{"formula": "(1 1 0)-oriented delta-titanium hydride surface", "case": "13.9 Å film", "xc": "r2SCAN meta-GGA", "D(E) averaged from about 0.2 eV below to about 0.2 eV above E_F [states/eV per atom]": 0.507}
{"formula": "orthorhombic RuSbAs", "sg": "Pmn2₁, no. 31", "case": "neutral vacant As site, under -1% of biaxial strain in the (010) plane (on the ordered crystal's own axes), 24-atom cell, from the pure elements", "xc": "MACE-MPA-0 (machine-learned potential)", "defect formation enthalpy ΔH_f [eV]": 3.17}
{"formula": "(0 1 0)-oriented orthorhombic ZnCdO₂ surface", "sg": "Pmc2₁, no. 26", "case": "18.0 Å film", "xc": "revPBE", "VBM depth below vacuum [eV]": 5.36}
{"formula": "monoclinic hafnium trisulfide", "sg": "P2₁/m, no. 11", "case": "2D sheet, 2 layers", "xc": "vdW-DF2", "calculated minimum direct band gap [eV]": 1.231, "lab value": "HfS3 (monoclinic ZrSe3-type, P21/m): smallest direct gap = 2.3 eV (nanostructure, UV-vis-NIR absorption)"}